Calculated properties

compound  space group  method  remark  highest-frequency Γ mode without LO–TO splitting [cm-1]  experiment
Zn$_{4}$GeSi$_{3}$Sb$_{8}$  P-4  MACE-MPA-0+D3(BJ) (machine-learned potential)  without LO-TO splitting  333  -
NaCl-type indium phosphide  -  LDA  without LO-TO splitting  179  InP (zinc blende, F-43m): highest zone-centre phonon 305 cm⁻¹ (single crystal, 300 K, Raman scattering)